Computed values

B4N3As (Imm2), on the lattice of B4N3P | LDA | calculated E_gap 0.2 eV
TiHfCN (P4/mmm), +1.5% biaxial strain in the (001) plane | PBE | near-Fermi-level density of states (DOS, window half-width ≈ 0.2 eV) 0.301 states/eV per atom | ⟨vF⟩ 6.560 10⁵ m/s | energy difference ΔE with respect to the unstrained lattice 9.275 meV atom⁻¹ | average of the two in-plane principal stresses (tension taken as positive) 8.863 GPa
YScN₂ (C2/m), +0.8% uniaxial strain along [100] | PBEsol | lattice constant a 11.04 Å | lattice parameter b 3.300 Å | cell length c 5.732 Å | mass per unit volume 5.232 g cm⁻³ | nearest-neighbor distance averaged over all atoms 2.287 Å | min. Y–1NN distance 2.318 Å
RbMnBr₃ (rubidium manganese tribromide) (P6₃/mmc), spins alternating (0001) planes | PBE | volume 33 Å3/atom [lab value: RbMnBr3 (P63/mmc): volume = 31.55 Å³/atom (diffraction)]
Mn₄InGaO₇ (P6₃/mmc) | r2SCAN | calculated lowest unoccupied minus highest occupied band energy on the Brillouin-zone sampling grid (can exceed the band gap, 0 if smaller than 0.1 eV) 0.00 eV
CoNi₃Si₂ (P2₁/m), +3.6% biaxial strain in the (001) plane | PBE | calculated E_gap 0.0 eV
RuFeS4 (P2/m) | WC | formation energy per atom -0.8 eV/atom
SnWS₅ (C2) | PBE (remark: doubtful: the gap is so narrow that the bands may be inverted) | effective mass of electrons 0.23 m₀
ScTi₃Al₁₂ (P4mm) | PBE | mass per unit volume 3.274 g cm⁻³ | nearest-neighbor distance averaged over all atoms 2.780 Å | lattice constant a 3.936 Å | cell length c 16.78 Å | Ti-site bond length averaged over the 12 nearest neighbours 2.834 Å
rhombohedral tetraaluminium tricarbide | PBEsol (remark: without LO-TO splitting) | maximum zone-center phonon frequency (no LO-TO splitting) 860 cm⁻¹ [lab value: highest zone-centre phonon = 864.4 cm⁻¹ (powder, Raman)]
Ga3P2As (P3m1) | r2SCAN | static dielectric constant 12
Ga₆Al₂PAs₇ (P3m1) | PBEsol | mh* (harmonic average over directions) 0.148 m₀
antifluorite sodium monoxide, -1.2% uniaxial strain along [111] | LDA | lowest optical phonon frequency at Γ (imaginary shown as negative) 253.6 cm⁻¹ | ε∞ (isotropic average) 3.124 | polarization-averaged long-wavelength refractive index 1.767
zinc-blende gallium mononitride (F4̄3m) | PET-MAD-S 1.6 (machine-learned potential) | volume 11 Å3/atom [lab value: GaN (P63mc): volume = 11.52 Å³/atom (diffraction)]
CoNiGeSi (P2₁), +2% biaxial strain in the (001) plane | PBE | near-Fermi-level density of states (DOS, window half-width ≈ 0.2 eV) 0.512 states/eV per atom | energy difference ΔE with respect to the unstrained lattice 6.427 meV atom⁻¹ | average of the two in-plane principal stresses (tension taken as positive) 4.202 GPa
Ga₂InPAs₂ (I4̄m2) | PBEsol | mass per unit volume 5.125 g cm⁻³ | nearest-neighbor distance averaged over all atoms 2.451 Å | lattice constant a 4.037 Å | cell length c 17.30 Å | In-site bond length averaged over the 4 nearest neighbours 2.595 Å
yttrium monoaluminate perovskite | PBE | calculated Eg (direct) 5.715 eV
ZnSnS₃ (P3m1), started as Cm | HSE06@PBE | calculated Eg (direct) 1.953 eV
In2Al3P2As3 (R3m) | r2SCAN (remark: doubtful: it includes the strain energy of another functional's geometry) | formation energy per atom -0.5 eV/atom
Cd₂HgZnSe₄ (P3m1) | PBE | volume 28 Å3/atom
YAl3B2N6 (P3m1) | PET-MAD-S 1.6 (machine-learned potential) (remark: without LO-TO splitting) | maximum zone-center phonon frequency (no LO-TO splitting) 1094 cm⁻¹
Li2TaNbO6 (Pmm2) | PBE (remark: doubtful: it includes the strain energy of another functional's geometry) | formation energy per atom -2.6 eV/atom
Sr₃Ir₂S₇ (C2/m) | PBEsol | formation energy per atom -1.1 eV/atom
RuAl2 (I4/mmm), +2% uniaxial strain along [100], other dimensions held | SevenNet-0 (machine-learned potential) (remark: without LO-TO splitting) | maximum zone-center phonon frequency (no LO-TO splitting) 333 cm⁻¹
Fe₃AlH (Pm3̄m), -0.8% uniaxial strain along [110] | PBEsol | calculated E_gap 0.0 eV
TiO₂ (titanium(IV) oxide) (P6₂22), -1.5% biaxial strain in the (11-20) plane | SevenNet-0 (machine-learned potential) | volume 20 Å3/atom [lab value: unstrained TiO2 (P42/mnm): volume = 10.40 Å³/atom (diffraction)]
ordered ZnS₀.₅Se₀.₅ (Cm) | Stillinger-Weber (force field) | volume 21 Å3/atom
Cd₃SSeTe (Cm) | PET-OMAD-S+D3(BJ) (machine-learned potential) (remark: without LO-TO splitting) | maximum zone-center phonon frequency (no LO-TO splitting) 289 cm⁻¹
A-site-ordered perovskite BaLaCo₂O₆ (P4/mmm) | HSE06 | calculated E_gap 0.0 eV
ordered Sn₀.₅Si₀.₅O₂ (P2) | PBE | mh* (harmonic average over directions) 5.659 m₀
LaSnAlTiO6 (F-43m), +1% uniaxial strain along [111] | PBE | lattice constant a 7.766 Å | mass per unit volume 6.076 g cm⁻³
In₆WO₁₂ (R3̄), +0.5% uniaxial strain along [1-100] | r2SCAN | volume 12 Å3/atom [lab value: unstrained In6WO12 (R-3): volume = 12.19 Å³/atom (diffraction)]